Simulation summary

We ran DFT (LDA) on NiPdSi [P4/nmm] and found that its volume is 12 Å³/atom.

We ran HLE17 on Zr6CN2 [P-31m] and found that its density of states within about 0.4 eV of the Fermi level is 0.881 states/eV per atom.

When Ta2Cr3Co [R-3m] is calculated with SOGGA, the density of states within about 0.4 eV of the Fermi level is 1.283 states/eV per atom, the spin polarisation near the Fermi level is -0.47 % and the largest spin moment on one atom is 0.428 μB.

When altaite (PbTe) is calculated with DFT-HSE06, the volume is 35 Å³/atom. Measurements on PbTe (Fm-3m) find a volume of 33.90 Å³/atom (diffraction).

We ran DFT-HSE06 on AgBaSb [P63/mmc] and found that its volume is 32 Å³/atom. Measurements on AgBaSb (P63/mmc) find a volume of 30.99 Å³/atom (diffraction).

When BrClI2Ti [Cmmm] ((1,1) superlattice) is calculated with MS-B86bl (remark: doubtful), the mean electron mass is 0.61 m_e.

When Cr2Nb5V5 [Pmmm] ((1,1) superlattice) is calculated with TPSS, the density of states within about 0.4 eV of the Fermi level is 1.300 states/eV per atom.

We ran DFT-PBEsol on Hf3Ni2Pt4Zr3 [P-1] ((2,2) superlattice) and found that its volume is 18 Å³/atom.

We ran DFT-r2SCAN on AgCuGaSc [F-43m] and found that its density of states within about 0.4 eV of the Fermi level is 0.342 states/eV per atom.

We ran DFT-PBEsol on AgMoRu4Ti2 [P4/mmm] and found that its energy of formation is -0.2 eV/atom.

When Ba2NbO6Ta [P4/mmm] ((1,1) superlattice) is calculated with HSE03, the computed band gap is 0.0 eV.

We ran vdW-DF-C09 on SnY [Cmcm] and found that its density of states within about 0.4 eV of the Fermi level is 0.564 states/eV per atom.

We ran DFT (LDA) on NbSe [P-6m2] and found that its energy of formation is -0.7 eV/atom.

When BCuHg2S4 [I-4] is calculated with DFT-PBEsol, the volume is 19 Å³/atom.

When As2Ga3InNP [Pmm2] ((1,1) superlattice) is calculated with PET-OMat-S (machine-learned potential), the energy of formation is -0.1 eV/atom.

When Ni6MnBi [Fm-3m] (1 + 1 superlattice) is calculated with HISS, the computed band gap is 0.0 eV.

When BNNb4P2 [P-3m1] ((1,1) superlattice) is calculated with rSCAN, the density of states within about 0.4 eV of the Fermi level is 0.383 states/eV per atom.

We ran HSE06+D3(BJ) on 2H-NbS2 [P63/mmc] and found that its energy of formation is -1.3 eV/atom. Experiment gives NbS2 (phase not stated) a formation enthalpy of -356 kJ/mol, or -1.23 eV/atom (298.15 K).

We ran SevenNet-l3i5 (machine-learned potential) on HfMn4Zn [F-43m] and found that its volume is 13 Å³/atom.

When Co3Nb2Ru [R-3m] is calculated with DFT-PBEsol, the bulk modulus is 266 GPa.

When Al3Pt2 [P-3m1] is calculated with DFT-PBEsol, the energy of formation is -1.0 eV/atom. When it is measured, the formation enthalpy is -475 kJ/mol (quoted from the de Boer and Pretorius compilations).

When Sc3Zr [P21/m] is calculated with DFT-r2SCAN (remark: doubtful: the average over energy may be far from the value at the Fermi level itself, and can even change the other way), the density of states within about 0.4 eV of the Fermi level is 1.444 states/eV per atom.

We ran DD-r2SCANH on chalcopyrite P2SiZn [I-42d] and found that its computed band gap is 2.0 eV. When it is measured, the band gap is 2.1 eV (chalcopyrite, earlier experiments on single crystals).

We ran r2SCAN+D3(BJ) on As2CCsK [Cm] ((1,1) superlattice) (remark: doubtful) and found that its hole mass (harmonic mean over directions) is 1.194 m_e.